First-principles data

ilmenite SnCdO<sub>3</sub> (space group R-3, rhombohedral), +2.4% uniaxial strain along [0001]; HSE06@PBE; calculated band gap E<sub>g</sub> 2.67 eV [measured: unstrained SnCdO3 (ilmenite, R-3): band gap = 3.07 eV]
ordered Hf<sub>0.6</sub>Zr<sub>0.4</sub>N (space group Immm, orthorhombic), +1% biaxial strain in the (100) plane; r2SCAN; calculated band gap E<sub>g</sub> 0.00 eV
MoW2O9 (space group Cmmm); HSEsol; calculated band gap E<sub>g</sub> 1.20 eV
Cu<sub>3</sub>AgPt<sub>2</sub> (space group Pm, monoclinic), on the lattice of Ni2AgCu3; PBEsol; calculated band gap E<sub>g</sub> 0.00 eV
CdHgSTe (space group P3m1); HSE06; calculated band gap E<sub>g</sub> 0.39 eV
ordered Hf<sub>0.25</sub>Zr<sub>0.5</sub>Ti<sub>0.25</sub>O<sub>2</sub> (space group I-4, tetragonal), +3% biaxial strain in the (001) plane; PBEsol; calculated band gap E<sub>g</sub> 3.14 eV
CdCsClI<sub>2</sub> (space group Pmmm, orthorhombic); PBE; calculated band gap E<sub>g</sub> 1.66 eV
GaInO<sub>3</sub> (space group R-3, rhombohedral); HSE06; calculated band gap E<sub>g</sub> 3.12 eV [measured: GaInO3 (β-Ga2O3 type, C2/m): band gap = 3.3 eV (approximate)]
Pb<sub>2</sub>Co<sub>3</sub>Fe<sub>3</sub>C<sub>2</sub> (space group P-4m2, tetragonal); r2SCAN; calculated band gap E<sub>g</sub> 0.00 eV
ordered Sc<sub>0.75</sub>Ga<sub>0.25</sub>N (space group P4/mmm, tetragonal); HSE06; calculated band gap E<sub>g</sub> 1.24 eV
AlIn<sub>2</sub>SbAs<sub>2</sub> (space group P3m1, trigonal), -1.6% biaxial strain in the (0001) plane; PBE0; calculated band gap E<sub>g</sub> 0.00 eV
InAl5N5P (space group P3m1), on the lattice of GaAl5N5P; HSE03; calculated band gap E<sub>g</sub> 0.00 eV
ordered Ga<sub>0.4</sub>Al<sub>0.6</sub>As (space group I-4m2, tetragonal), at 6 GPa; PBE0; calculated band gap E<sub>g</sub> 2.58 eV
vacancy-ordered double perovskite K2TiCl6 (space group Fm-3m); HSE06; calculated band gap E<sub>g</sub> 3.44 eV
ordered GaP<sub>0.5</sub>As<sub>0.5</sub> (space group Pmn2<sub>1</sub>, orthorhombic), +2% biaxial strain in the (001) plane; r2SCAN; calculated band gap E<sub>g</sub> 1.28 eV [measured: unstrained GaP0.5As0.5 (alloy, F-43m): band gap = 2.0 eV (300 K)]
Co<sub>6</sub>HfGe<sub>4</sub>Si<sub>2</sub> (space group P-6m2, hexagonal), +2% biaxial strain in the (11-20) plane; r2SCAN; calculated band gap E<sub>g</sub> 0.00 eV
TaNi3 (space group Pmmn), -1.2% uniaxial strain along [001]; PBEsol; calculated band gap E<sub>g</sub> 0.00 eV
NbBiCa<sub>2</sub>O<sub>6</sub> (space group Amm2, orthorhombic); PBEsol; calculated band gap E<sub>g</sub> 3.15 eV
ordered GaSe<sub>0.5</sub>S<sub>0.5</sub>, 2D sheet, +4% biaxial strain in its plane; PBE+D3; calculated band gap E<sub>g</sub> 1.34 eV
AlGa<sub>2</sub>As<sub>3</sub> (space group P3m1, trigonal), on the lattice of In2AlAs3; WC; calculated band gap E<sub>g</sub> 0.00 eV
Sb₂SSeTe (space group R3m), +1.5% biaxial strain parallel to (0001); GW (G0W0 from PBE); calculated band gap E<sub>g</sub> 0.48 eV
wurtzite MgO (space group P63mc); HSEsol; calculated band gap E<sub>g</sub> 4.90 eV [measured: MgO (magnesia, Fm-3m): band gap = 7.8 eV]
ZrGe3Si2N8 (space group C2); HSE06@PBE; calculated band gap E<sub>g</sub> 3.07 eV
AgNaCl<sub>2</sub> (space group P4/mmm, tetragonal); PBE0@PBE; calculated band gap E<sub>g</sub> 3.58 eV
TaZrC<sub>2</sub> (space group Fd-3m, cubic); PBEsol; calculated band gap E<sub>g</sub> 0.00 eV
LaBiIn2O6 (space group P-3m1); PBE0@PBE; calculated band gap E<sub>g</sub> 3.23 eV
PtSe<sub>2</sub>, 2D sheet, +1% uniaxial strain in its plane, at right angles to a shortest lattice vector, other dimensions held; LAK; calculated band gap E<sub>g</sub> 1.63 eV
AgLi<sub>2</sub>SbO<sub>4</sub> (space group P-6m2, hexagonal); r2SCAN; calculated band gap E<sub>g</sub> 0.00 eV
Hf<sub>2</sub>SnBaO<sub>6</sub> (space group P4/mmm, tetragonal), at 5 GPa; revPBE; calculated band gap E<sub>g</sub> 3.17 eV
ordered CaI<sub>0.25</sub>Br<sub>1.75</sub> (space group Cm, monoclinic); PBEsol; calculated band gap E<sub>g</sub> 3.90 eV
Mg<sub>3</sub>P<sub>2</sub> (space group Pn-3m, cubic); HSE06@PBE; calculated band gap E<sub>g</sub> 1.80 eV [measured: Mg3P2 (Ia-3): band gap = 1.6 eV (approximate value)]
In<sub>6</sub>P<sub>5</sub>As (space group Cm, monoclinic); HSE06@PBE; calculated band gap E<sub>g</sub> 0.89 eV